trigonal Cd₂MgSSe₂ in P3̄m1 / PBEsol / shear modulus (Hill average): 37.34 GPa / Young's modulus (Hill average): 95.67 GPa / elastic constant C11: 122.6 GPa / elastic constant C12: 46.36 GPa / elastic constant C13: 49.87 GPa
Ni3Co7 in C2/m / PET-OMat-S (machine-learned potential) / shear modulus (Hill average): 95.58 GPa / Young's modulus (Hill average): 243.4 GPa / Poisson's ratio (Hill average): 0.274 / longitudinal speed of sound in a polycrystal: 5.825 km/s / transverse speed of sound in a polycrystal: 3.252 km/s / elastic Debye temperature: 487.4 K
triclinic C₂₂H₂F₁₀O₂Se₃ in P1̄ / rVV10 / shear modulus (Hill average): 3.32 GPa / Young's modulus (Hill average): 9.13 GPa / Poisson's ratio (Hill average): 0.376
Ti6RhPd in Pm-3, on the lattice of V6RhPd / r²SCAN / shear modulus (Hill average): 47.30 GPa / Young's modulus (Hill average): 134.2 GPa / elastic constant C11: 358.3 GPa / elastic constant C12: 231.7 GPa / elastic constant C44: 38.84 GPa / Poisson's ratio (Hill average): 0.418
trigonal BaAl₂Zr₂O₈ in P3̄ / SevenNet-l3i5 (machine-learned potential) / shear modulus (Hill average): 23.01 GPa / Young's modulus (Hill average): 61.49 GPa / elastic constant C11: 103.0 GPa / elastic constant C12: 50.57 GPa / elastic constant C13: 43.65 GPa / elastic constant C33: 85.85 GPa
Pt7Ag in Fm-3m / PET-OMat-S (machine-learned potential) / shear modulus (Hill average): 55.54 GPa / Young's modulus (Hill average): 153.9 GPa / elastic constant C11: 268.6 GPa / elastic constant C12: 201.5 GPa / elastic constant C44: 77.79 GPa / Poisson's ratio (Hill average): 0.385
trigonal V₂MoO₆ in P3̄1m / MACE-MPA-0 (machine-learned potential) / shear modulus (Hill average): 53.74 GPa / Young's modulus (Hill average): 145.9 GPa / elastic constant C11: 246.9 GPa / elastic constant C12: 169.0 GPa / elastic constant C13: 125.5 GPa / elastic constant C33: 218.4 GPa
tetragonal Sc₃CoMn₂ in P4/mmm / PET-OMat-S (machine-learned potential) / shear modulus (Hill average): 38.73 GPa / Young's modulus (Hill average): 94.80 GPa / elastic constant C11: 109.3 GPa / elastic constant C12: 30.50 GPa / elastic constant C13: 43.78 GPa / elastic constant C33: 68.04 GPa
cubic NiO / r2SCAN+rVV10 (remark: doubtful) / shear modulus (Hill average): 102.1 GPa / Young's modulus (Hill average): 265.9 GPa / largest spin moment on one atom: 1.693 μB / Poisson's ratio (Hill average): 0.302; vs experimental value: shear modulus = 90.8 GPa (at 298 K, from the elastic constants), Young's modulus = 220 GPa (298 K, fully dense), ordered moment = 2.2 μB (for Ni, 300 K, magnetic X-ray scattering), Poisson's ratio = 0.28 (single crystal, 298 K)
cubic Cs₂ThBr₆ in Fm3̄m / MACE-MPA-0 (machine-learned potential) / shear modulus (Hill average): 4.31 GPa / Young's modulus (Hill average): 10.92 GPa / elastic constant C11: 14.52 GPa / elastic constant C12: 4.40 GPa / elastic constant C44: 3.88 GPa / Poisson's ratio (Hill average): 0.266
tetragonal Nb₃TaMo₄ in P4/mmm / MACE-MPA-0 (machine-learned potential) / shear modulus (Hill average): 73.71 GPa / Young's modulus (Hill average): 202.0 GPa / elastic constant C11: 470.3 GPa / elastic constant C12: 152.6 GPa / elastic constant C13: 153.8 GPa / elastic constant C33: 472.7 GPa
monoclinic Sc₄Sb₂Se₉ in Cm / PET-OMAD-S+D3(BJ) (machine-learned potential) / shear modulus (Hill average): 28.98 GPa / Young's modulus (Hill average): 71.94 GPa / Poisson's ratio (Hill average): 0.241
triclinic Ag₃Ga₂FeSeS₅ in P1 / PET-OMat-S (machine-learned potential) / shear modulus (Hill average): 19.00 GPa / Young's modulus (Hill average): 51.47 GPa / Poisson's ratio (Hill average): 0.354 / longitudinal speed of sound in a polycrystal: 4.236 km/s / transverse speed of sound in a polycrystal: 2.013 km/s / elastic Debye temperature: 239.3 K
Mg2Hg2ZnTe5 in I-4m2 / MACE-MPA-0 (machine-learned potential) / shear modulus (Hill average): 14.17 GPa / Young's modulus (Hill average): 37.60 GPa / elastic constant C11: 59.96 GPa / elastic constant C12: 18.20 GPa / elastic constant C13: 30.40 GPa / elastic constant C33: 48.31 GPa
monoclinic Ge₅Se₇ in C2/m / PET-OMat-S (machine-learned potential) (remark: doubtful: it relaxed to a cell whose proportions differ from the given one's by over 8%) / shear modulus (Hill average): 12.77 GPa / Young's modulus (Hill average): 31.82 GPa / Poisson's ratio (Hill average): 0.245 / longitudinal speed of sound in a polycrystal: 2.731 km/s / transverse speed of sound in a polycrystal: 1.586 km/s / elastic Debye temperature: 179.3 K
rhombohedral Ge₇Si₄C₃ in R3m / PET-OMat-S (machine-learned potential) / shear modulus (Hill average): 56.17 GPa / Young's modulus (Hill average): 139.1 GPa / elastic constant C11: 155.8 GPa / elastic constant C12: 45.78 GPa / elastic constant C13: 46.77 GPa / elastic constant C33: 215.2 GPa
CoPt6Pd5 in Cmmm / EAM (force field) / shear modulus (Hill average): 67.46 GPa / Young's modulus (Hill average): 186.8 GPa / Poisson's ratio (Hill average): 0.385 / longitudinal speed of sound in a polycrystal: 4.624 km/s / transverse speed of sound in a polycrystal: 2.001 km/s / elastic Debye temperature: 276.2 K
hexagonal Ti₄RuAlC₂ in P6̄m2 / PET-OMat-S (machine-learned potential) / shear modulus (Hill average): 68.33 GPa / Young's modulus (Hill average): 179.6 GPa / elastic constant C11: 286.7 GPa / elastic constant C12: 101.0 GPa / elastic constant C13: 88.12 GPa / elastic constant C33: 320.1 GPa
Pb7SnSe8 in Fm-3m / r²SCAN / shear modulus (Hill average): 29.82 GPa / Young's modulus (Hill average): 75.05 GPa / elastic constant C11: 129.0 GPa / elastic constant C12: 13.14 GPa / elastic constant C44: 18.47 GPa
Ni3AuIn2 in P6/mmm / PET-OMat-S (machine-learned potential) / shear modulus (Hill average): 36.26 GPa / Young's modulus (Hill average): 97.91 GPa / elastic constant C11: 165.0 GPa / elastic constant C12: 100.8 GPa / elastic constant C13: 67.83 GPa / elastic constant C33: 178.4 GPa
hexagonal Fe₃TlGe₂ in P6/mmm / PET-OMat-S (machine-learned potential) (remark: not the ground state) / shear modulus (Hill average): 71.11 GPa / Young's modulus (Hill average): 175.5 GPa / elastic constant C11: 221.7 GPa / elastic constant C12: 78.74 GPa / elastic constant C13: 40.01 GPa / elastic constant C33: 229.5 GPa
BaYAlO4 in Imma / SevenNet-0 (machine-learned potential) / shear modulus (Hill average): 25.15 GPa / Young's modulus (Hill average): 69.57 GPa / Poisson's ratio (Hill average): 0.383 / longitudinal speed of sound in a polycrystal: 5.173 km/s / transverse speed of sound in a polycrystal: 2.253 km/s / elastic Debye temperature: 305.9 K
rhombohedral KInCl₃ in R3̄ / LDA / shear modulus (Hill average): 4.13 GPa / Young's modulus (Hill average): 11.69 GPa / elastic constant C11: 46.29 GPa / elastic constant C12: 29.04 GPa / elastic constant C13: 17.65 GPa
YTaGe in I4/mmm / PET-MAD-S 1.6 (machine-learned potential) / shear modulus (Hill average): 48.94 GPa / Young's modulus (Hill average): 124.0 GPa / elastic constant C11: 131.3 GPa / elastic constant C12: 99.30 GPa / elastic constant C13: 48.21 GPa / elastic constant C33: 147.4 GPa